Computed values

Crystal, Space group, Case, Method, Computed minimum direct energy gap [eV], experimental value
Li₂TaPO₆, #146, -, TPSS, 4.203, -
ordered Hf₀.₇₅Zr₀.₂₅O₂, #115, under biaxial strain of +1.2% in the (001) plane, PBE0@PBE, 6.999, -
HfWO₅, #31, under biaxial strain of -2% in the (010) plane, RPBE, 0.930, -
ordered Sr₀.₅Ca₀.₅SnO₃, #44, -, GGA-PBEsol, 2.166, -
Na₂PtH₄, #139, -, PBE0@PBE, 3.986, -
Cs2SnF6, P-3m1, -, DFT-LDA, 5.672, -
Zr6TiGeO16, C2, -2.4% biaxial strain in the (001) plane, GGA-PBE, 3.591, -
Pb₂AlNbO₆, #123, [110] axis strained uniaxially by +1%, HSE06@PBE, 2.450, -
wurtzite SiGe, P63mc, -, GGA-PBEsol, 0.315, -
wurtzite tin carbide, -, -, HSE06@PBE, 1.732, -
ZnGeO₂, #12, at 4.5 GPa, HSE06@PBE, 2.725, -
ordered In₀.₂₅Al₀.₂₅Ga₀.₅P, #8, -, PBE0@PBE, 2.643, -
AlGa3N4, P3m1, -, PBE0, 4.283, "AlGa3N4 (alloy, P63mc): band gap = 3.95 eV (film, 106 nm, 300 K, spectroscopic ellipsometry)"
wolframite-type scandium tantalate, -, -, TPSS, 4.140, -
ZnSnO₂, #99, at 2 GPa, HSE06@PBE, 2.324, -
tin disulfide, #227, -, HSEsol, 2.028, "SnS2 (CdI2 type (C6), P-3m1): smallest direct gap = 2.88 eV (direct transition, optical absorption)"
K2InBO4, F-43m, -, HSE06@PBE, 3.766, -
zinc metasilicate, #12, at 6 GPa, HSE06@PBE, 4.636, -
ordered Sn₀.₅Ge₀.₅O₂, #216, -, GW (G0W0@PBE), 4.387, -
moganite (silica), #15, [001] axis strained uniaxially by +1%, HSE06@PBE, 7.949, "unstrained SiO2 (P42/mnm): optical gap = 8.75 eV (single crystal, 290 K, optical absorption threshold)"
γ-lithium beryllium silicate, -, -, PBE0@PBE, 8.351, -
wurtzite indium arsenide, #186, -, TASK, 0.444, "InAs (wurtzite, P63mc): band gap = 0.48 eV (nanostructure, 10 K, polarized photocurrent spectroscopy)"
titanium orthosilicate, #187, [11̄00] axis strained uniaxially by +3%, GW (G0W0@PBE), 7.158, -
strontium titanate, #99, -, GW (G0W0@PBE), 3.785, "SrTiO3 (cubic perovskite, Pm-3m): smallest direct gap = 3.75 eV"
In2GaAsSb2, Pmn21, +2.4% uniaxial strain along [100], r²SCANh, 0.531, -
ordered Sc₀.₅In₀.₅N, #156, -, GGA-PBEsol, 1.440, -
SnSi₅C₆, #156, under biaxial strain of -1.2% in the (0001) plane, PBE+D3, 2.305, -
6H-silicon carbide, #186, initially P63mc, HSE06@PBE, 4.190, "SiC (3C, F-43m): smallest direct gap = 6.0 eV (298 K)"
SnHfS₄, #164, -, HSEsol, 2.372, -
Sn3CdO4, Cm, on the lattice of Sn3GeO4, PBE0, 2.680, -
calcium nitride hydride, #164, strained +1.5% in shear between [112̄0] and [11̄00], HSE06@PBE, 2.849, -
Ti₂N₂O, #36, [100] axis strained uniaxially by -1.5%, HSEsol, 3.243, -